Computed values

According to DFT (PBE), ordered Ta0.5Nb0.5Co3 in No. 187 (+2.4% biaxial strain in the (0001) plane, other dimensions held) has a density of states within about 0.2 eV of the Fermi level of 1.033 states/eV per atom.
According to DFT (PBEsol), Fe3Ni3C2 in No. 5 (-3% uniaxial strain along [001]) has a net moment of 0.78 μB/atom.
At the DFT (PBEsol) level, Mn2Co2N in No. 123 (-1% biaxial strain in the (110) plane) shows a strain normal to the (110) plane of 0.756 %.
At the DFT (PBE) level, NaLaHfZrO6 in I-4 shows an energy of formation of -3.23 eV/atom.
According to Stillinger-Weber (force field), Hg5Zn3SSe7 in R3m has a shear modulus (Hill average) of 22.55 GPa, a Young's modulus (Hill average) of 60.04 GPa, an elastic constant C11 of 98.11 GPa, an elastic constant C12 of 46.45 GPa, an elastic constant C13 of 39.52 GPa and an elastic constant C33 of 88.56 GPa.
At the DFT (PBEsol) level, ordered GaP0.2As0.6Sb0.2 in No. 8 shows an energy of formation of -0.27 eV/atom.
At the DFT (PBE) level, In2Ga3AlN6 in P3m1 shows a lattice constant a of 3.319 Å, a lattice constant c of 16.31 Å, a density of 5.868 g/cm³, a mean distance to the nearest neighbour of 1.980 Å, a shortest distance from N to its first shell of neighbours of 1.897 Å and a longest distance from N to its first shell of neighbours of 2.200 Å.
According to CHGNet 0.3.0 (machine-learned potential), tetragonal Pt2Si (+1.5% uniaxial strain along [001], other dimensions held) (remark: doubtful) has an energy relative to the unstrained cell of 2.254 meV/atom and a uniaxial stress, positive in tension of 2.892 GPa.
According to DFT (PBE), Li2AuCl3 in No. 164 has a mean electron mass of 0.48 m_e.
According to DFT (PBEsol), ordered SrMnSi0.5Ge0.5 in No. 25 has a density of 4.464 g/cm³, a mean distance to the nearest neighbour of 2.742 Å, a lattice constant a of 4.258 Å, a lattice constant b of 4.580 Å, a lattice constant c of 7.359 Å and a mean distance from the Mn site to its 3 nearest neighbours of 2.456 Å.
At the MACE-MPA-0 (machine-learned potential) level, Sc3AlN in Pm-3m shows a shear modulus (Hill average) of 79.81 GPa, a Young's modulus (Hill average) of 191.0 GPa, an elastic constant C11 of 190.2 GPa, an elastic constant C12 of 62.18 GPa, an elastic constant C44 of 92.51 GPa and a Poisson's ratio (Hill average) of 0.196. Measurements on Sc3AlN (Pm-3m) find a Young's modulus of 249 GPa (cubic).
At the DFT (r2SCAN) level, In2Ag3Sn2 in No. 12 (+0.75% shear strain between [100] and [010]) shows a density of states within about 0.2 eV of the Fermi level of 0.316 states/eV per atom.
At the PW91 level, wurtzite AlN in No. 186 (remark: doubtful: it includes the strain energy of another functional's geometry) shows an energy relative to the rocksalt structure of -183.4 meV/atom.
At the DFT (PBEsol) level, face-centered cubic Tl (+4.5% shear strain between [001] and [110]) shows a mean distance to the nearest neighbour of 3.355 Å, a shortest distance from Tl to its first shell of neighbours of 3.355 Å and a longest distance from Tl to its first shell of neighbours of 3.464 Å.
At the DFT (PBEsol) level, Hf2N2O in No. 8 (+4.5% shear strain between [010] and [100]) shows a hole mass (harmonic mean over directions) of 1.141 m_e, an energy relative to the unstrained cell of 10.71 meV/atom and a shear stress of 6.532 GPa.
At the DFT (r2SCAN) level, ThCr2Si2-type KNi2Se2 in No. 139 (at 3 GPa) shows a density of states within about 0.2 eV of the Fermi level of 1.013 states/eV per atom.
According to DFT (PBE), Ga2LuAlO6 in No. 146 (remark: without LO-TO splitting) has a top optical phonon of 658 cm-1.
At the DFT (PBEsol) level, clausthalite (PbSe) shows a calculated smallest direct gap of 0.173 eV. Experimentally, PbSe (Fm-3m) has a smallest direct gap of 0.29 eV (rocksalt, 300 K, direct).
According to DFT (PBEsol), antifluorite K2Se (+3% biaxial strain in the (001) plane) has a density of 2.270 g/cm³, a mean distance to the nearest neighbour of 3.344 Å, a shortest distance from Se to its first shell of neighbours of 3.344 Å, a longest distance from Se to its first shell of neighbours of 3.344 Å and a strain normal to the (001) plane of -1.960 %. When unstrained K2Se (cubic, Fm-3m) is measured, the density is 2.29 g/cm³ (298 K).
At the MEAM (force field) level, hcp Ir in P63/mmc (-1% biaxial strain in the (0001) plane) shows a volume of 14.0 Å³/atom. In the lab, unstrained Ir (Fm-3m) shows a volume of 14.15 Å³/atom (diffraction).
At the DFT (PBE) level, CuH2AsO4 in No. 33 (-0.5% uniaxial strain along [010]) shows a longest distance from O to its first shell of neighbours of 1.715 Å and a mean transverse strain of 0.142 %.
According to PBEsol+D3, Na2SiO3 in No. 36 (+2.4% biaxial strain in the (010) plane) (remark: doubtful) has a hole mass (harmonic mean over directions) of 3.211 m_e.
At the hybrid DFT (HSE06) level, a sheet of HfS2 shows an ionization energy of 7.01 eV.
According to DFT (PBEsol), CoAl2Cu in P-6m2 has a density of states within about 0.2 eV of the Fermi level of 0.681 states/eV per atom, a mean Fermi velocity of 3.668 10⁵ m/s and a largest spin moment on one atom of 0.000 μB.
At the DFT (r2SCAN) level, TaW4GeSi9 in No. 107 (remark: doubtful: it includes the strain energy of another functional's geometry) shows an energy of formation of -0.26 eV/atom.
At the DFT (PBE) level, Cu2SiP2 in No. 47 (at 20 GPa) shows a density of states within about 0.2 eV of the Fermi level of 0.300 states/eV per atom.
At the DFT (PBEsol) level, ordered Si0.5Ge0.5 in No. 44 (+1.6% uniaxial strain along [100]) (remark: doubtful: the gap is so narrow that the bands may be inverted) shows a hole mass (harmonic mean over directions) of 0.155 m_e.
At the GW (G₀W₀@LDA) level, CaTiO3 in R3m (on the lattice of SrTiO3) shows a calculated smallest direct gap of 4.897 eV. Experimentally, unstrained CaTiO3 (orthorhombic perovskite, Pnma) has a smallest direct gap of 3.5 eV (Gamma-Gamma, approximate).
At the DFT (PBEsol) level, LiBrF in No. 139 shows an energy of formation of -1.75 eV/atom.
According to rSCAN, ordered CuIn0.5Ga0.5Te2 in No. 82 has a calculated smallest direct gap of 0.408 eV. Experiment gives CuIn0.5Ga0.5Te2 (alloy, I-42d) a band gap of 1.27 eV (film, optical absorption).
According to DFT (PBEsol), ordered Cs0.5Rb0.5I4 in No. 7 (remark: doubtful: it includes the strain energy of another functional's geometry) has an energy of formation of -0.89 eV/atom.
At the DFT (PBE) level, half-Heusler TiNiSn (+2.25% biaxial strain in the (001) plane, other dimensions held) shows a lowest optical phonon at the zone centre (negative if imaginary) of 193.9 cm⁻¹.